First-principles data

Q: What does PBE+SOC give for cubic CsSnI3 [Pm-3m]?
A: The Voigt–Reuss–Hill shear modulus is 7.16 GPa, the VRH-averaged elastic modulus E is 18.57 GPa, the elastic stiffness coefficient c11 is 35.68 GPa, the elastic stiffness coefficient c12 is 5.01 GPa, the elastic stiffness coefficient c44 is 4.06 GPa and the Poisson's ratio from the Hill-averaged bulk and shear moduli is 0.297.

Q: What does PBEsol give for CuMn2SbSe4 [Cm] (remark: doubtful: the gap is so narrow that the bands may be inverted)?
A: The mh* (harmonic average over directions) is 0.904 m0.

Q: What does MEAM (force field) give for α′-CoFe?
A: The total-energy difference E − E_Imma is -0.57 meV per atom.

Task: estimate the MACE-MPA-0 (machine-learned potential) result for FePt4Co3 [#115] (+0.75% (001) biaxial strain).
Answer: mean atomic volume 13.8 A^3/atom

Q: What does LDA give for Ti4NbN5 [#166] ([0001] axis strained uniaxially by -1.5%)?
A: The mean transverse normal strain is 0.456 %.

Task: estimate the PBEsol result for ZrTi3N4 [#221].
Answer: calculated band gap 0.00 eV

Q: What does PBE give for RuIr [#187] (lattice parameters set to LiIr values)?
A: The average Fermi velocity is 5.375 10⁵ m/s.

Q: What does rVV10 give for ScGe2SbS5 [#156] (remark: without LO-TO splitting)?
A: The highest optical phonon frequency at Γ is 313 1/cm.

Q: What does PBEsol give for zinc-blende BP [F-43m] (-3% biaxial strain in the (001) plane)?
A: The calculated band gap is 0.70 eV.
In experiments on unstrained BP (F-43m), the band gap is 2.1 eV.

Q: What does r²SCAN give for Zr3Ti3C2N4 [#8]?
A: The mean atomic volume is 11.1 A^3/atom.

Q: What does MACE-MPA-0 (machine-learned potential) give for Fe2CoAl [#123] (remark: doubtful: it relaxed to a cell whose proportions differ from the given one's by over 8%)?
A: The lowest optical phonon frequency at Γ (imaginary shown as negative) is 182.6 1/cm.

Task: estimate the PET-OMAD-S (machine-learned potential) result for alpha-Ga2O3 [#167].
Answer: mean atomic volume 9.7 A^3/atom
Measurements on Ga2O3 (C2/m) find a volume of 10.44 Å³/atom (273 K, diffraction).